{"formula": "W3MoSSe7", "sg": "Pm, No. 6", "case": "neutral W antisite on the Se site (site 4 of 7), 24-atom host supercell", "xc": "DFT-r2SCAN", "calculated widest band gap in the vicinity of the Fermi level [eV]": 0.315, "calculated HOMO-LUMO gap [eV]": 0.000}
{"formula": "NiIn2GeO6", "sg": "R3, No. 146", "xc": "DFT-HSE06", "calculated widest band gap in the vicinity of the Fermi level [eV]": 3.114, "calculated HOMO-LUMO gap [eV]": 3.114, "highest spin magnetic moment among all atomic sites [Bohr magnetons]": 1.745}
{"formula": "beta-lithium orthotantalate", "case": "Ni substituting for Li (site 1 of 3), sublattice concentration 1/12", "xc": "DFT-HSE06", "calculated widest band gap in the vicinity of the Fermi level [eV]": 2.955, "calculated HOMO-LUMO gap [eV]": 2.955, "M_tot per cell [Bohr magnetons]": 1, "highest spin magnetic moment among all atomic sites [Bohr magnetons]": 0.978, "observed": "undoped Li3TaO4 (C2/c): smallest direct gap 4.85 eV (diffuse reflectance)"}
{"formula": "alpha-nickel molybdate", "sg": "C2/m, No. 12", "case": "Zr substituting for Mo (site 2 of 2), sublattice concentration 1/4", "xc": "DFT-HSE06", "calculated widest band gap in the vicinity of the Fermi level [eV]": 1.894, "calculated HOMO-LUMO gap [eV]": 1.894, "M_tot per cell [Bohr magnetons]": 6, "highest spin magnetic moment among all atomic sites [Bohr magnetons]": 1.737, "observed": "undoped NiMoO4 (C2/m): optical gap 2.81 eV (powder, UV-Vis diffuse reflectance)"}
{"formula": "Ba3SiO", "sg": "Imma, No. 74", "case": "neutral O vacancy, 30-atom host supercell", "xc": "DFT-HSE06", "calculated widest band gap in the vicinity of the Fermi level [eV]": 0.336, "calculated HOMO-LUMO gap [eV]": 0.000, "observed": "undoped Ba3SiO (orthorhombic inverse perovskite, Pnma): band gap 0.62 eV (ceramic, 300 K, diffuse reflectance)"}
{"formula": "thortveitite-type Sc2Ge2O7", "sg": "C2/m", "case": "W substituting for Sc, 1 in 8", "xc": "DFT-PBEsol", "calculated widest band gap in the vicinity of the Fermi level [eV]": 3.376, "calculated HOMO-LUMO gap [eV]": 0.423}
{"formula": "MgTe", "sg": "R-3m", "case": "Bi substituting for Te, 1 in 14", "xc": "HSE06+D3(BJ)", "calculated widest band gap in the vicinity of the Fermi level [eV]": 1.561, "calculated HOMO-LUMO gap [eV]": 0.952, "M_tot per cell [Bohr magnetons]": 1, "highest spin magnetic moment among all atomic sites [Bohr magnetons]": 0.317, "observed": "undoped MgTe (phase not stated): band gap 3.49 eV"}
{"formula": "copper thiophosphate (Cu3PS4)", "sg": "Pmn21, No. 31", "xc": "DFT (LDA)", "calculated widest band gap in the vicinity of the Fermi level [eV]": 1.047, "calculated HOMO-LUMO gap [eV]": 1.047}